Formula & Symmetry & Case & Functional & Remark & Result & experiment \\
\hline
scheelite SrWO4 & I41/a & - & SCAN & - & lattice constant a 5.402 Å; lattice constant c 11.870 Å & a = 5.411, c = 11.924 Å (tetragonal) \\
alpha-boron suboxide & - & - & DFT-r2SCAN & - & bulk modulus 237 GPa & bulk modulus 181 GPa \\
orthorhombic lead dibromide & - & - & DFT-PBEsol & - & formation energy -0.88 eV per atom & formation enthalpy -66.35 kcal/mol \\
MgCu$_2$ & Fd-3m & - & PET-OMAD, Reuss's bound at 300 K, on a structure that the potential relaxed and DFT didn't & - & bulk modulus 89 GPa & bulk modulus 87.99 GPa (298 K, adiabatic) \\
dithallium telluride & C2/c & - & DFT-r2SCAN & - & lattice constant a 16.060 Å; lattice constant b 9.125 Å; lattice constant c 31.855 Å; cell angle β 99.75 degrees & - \\
LaIn$_3$ & Pm-3m & - & LAK & - & longitudinal speed of sound 3.50 km/s; transverse speed of sound 1.97 km/s; Debye temperature 212 K & Debye temperature 170 K (AuCu3 type, calorimetric, fit to heat capacity over 7-300 K) \\
tetragonal silver indium diselenide & - & - & r2SCAN0 & - & lattice constant a 6.145 Å; lattice constant c 11.788 Å & a = 6.102, c = 11.69 Å (chalcopyrite, 298 K) \\
LaAl & Cmcm & - & SCAN & - & lattice constant a 9.442 Å; lattice constant b 7.763 Å; lattice constant c 5.756 Å & - \\
Ti$_4$Ni$_2$O & Fd-3m & - & PBE0 & - & volume 12.8 Å³ per atom & volume 12.98 Å³/atom (diffraction) \\
KTA (potassium titanyl arsenate) & - & - & r2SCAN+D3 & of the electrons alone, at long wavelengths & refractive index 1.88; birefringence 0.119 & size of the birefringence 0.0863 (at 1064 nm) \\
marcasite chromium diantimonide & - & - & rVV10 & - & spin moment of Cr 2.54 μB & ordered moment 1.94 μB (for Cr, by neutron diffraction) \\
GdScS$_3$ & Pnma & - & HSE06+D3 & - & formation energy -2.33 eV per atom & - \\
YbAgGe & P-62m & - & r2SCAN+D4 & - & magnetic moment 0.14 μB per atom & - \\
2H-aluminum nitride & - & on the r2SCAN structure & LC-ωPBE & - & calculated least direct gap 11.12 eV & band gap 6.1 eV (wurtzite, 0 K) \\
cubic perovskite potassium tantalum oxide & - & - & DFT-r2SCAN & - & volume 12.7 Å³ per atom & volume 12.69 Å³/atom (298 K, diffraction) \\
Bi2Mo2O9 & P21/c & - & PBE+D3 & D3 may have made this false; the highest polar mode's & TO phonon at Γ 897 cm⁻¹ & - \\
Magnéli phase tetratitanium heptoxide & - & - & DFT (LDA) & - & lattice constant a 5.507 Å; lattice constant b 6.773 Å; lattice constant c 7.045 Å; cell angle α 64.06 degrees; cell angle β 71.27 degrees; cell angle γ 75.43 degrees & a = 5.593 Å (X-ray diffraction, on the paper's own axes) \\
Gd$_5$Si$_3$ & P6$_3$/mcm & - & r2SCANh & - & formation energy -0.73 eV per atom & - \\
CoFe2O4 & Imma & - & BLYP & in the model cell's axes, which needn't be the real crystal's & elastic constant C11 251 GPa; elastic constant C12 110 GPa; elastic constant C13 126 GPa; elastic constant C33 230 GPa; elastic constant C44 68.3 GPa; elastic constant C66 43.5 GPa & - \\
thorium(IV) nitride & R-3m & - & DFT-r2SCAN & - & lattice constant a 3.875 Å; lattice constant c 27.472 Å & a = 3.871, c = 27.385 Å (Al4C3 type, 298 K, X-ray powder diffraction) \\
CA2 & C2/c & - & r2SCAN0 & - & lattice constant a 12.802 Å; lattice constant b 8.835 Å; lattice constant c 5.422 Å; cell angle β 106.66 degrees & a = 12.894, b = 8.89, c = 5.449 Å (powder, X-ray diffraction, on the paper's own axes) \\
beryllium sulphate & I-4 & - & vdW-DF-cx & - & lattice constant a 4.477 Å; lattice constant c 6.961 Å & a = 4.493, c = 6.894 Å (tetragonal) \\
rock salt rubidium fluoride & Fm-3m & on the r2SCAN structure & r2SCAN0 & - & calculated band gap 8.78 eV & band gap 10.4 eV \\
La$_3$Ni & Pnma & - & DFT-HSE06 & - & volume 31.0 Å³ per atom & - \\
Sc3CrO6 & R-3 & - & vdW-DF3-opt2 & - & lattice constant a 8.765 Å; lattice constant c 10.193 Å & a = 8.82, c = 10.22 Å \\
ZB indium(III) arsenide & - & - & rev-vdW-DF2 & - & bulk modulus 51 GPa & bulk modulus 58.4 GPa \\
spinel manganese thiochromite & - & - & B3LYP & - & magnetic moment 0.86 μB per atom & saturation moment per atom 0.181 μB (spinel, 4.2 K, at 10 kOe) \\
tetragonal lanthanum oxychloride & - & - & BEEF-vdW & - & calculated least direct gap 4.00 eV & - \\
mercury dichloride & Pnma & on the r2SCAN+rVV10 structure & B3LYP & it relaxed far from the starting structure & calculated least direct gap 4.38 eV & band gap 4.4 eV \\
alpha-magnesium bismuthide & - & - & revPBE & - & lattice constant a 4.752 Å; lattice constant c 7.497 Å & a = 4.675, c = 7.39 Å (hexagonal) \\
Ag$_2$VI$_3$O$_{11}$ & Pbca & - & r2SCAN+D3 & - & volume 14.0 Å³ per atom & - \\
β-ferrous sulphate & - & - & B3LYP & - & volume 12.4 Å³ per atom & volume 11.81 Å³/atom (293 K, diffraction) \\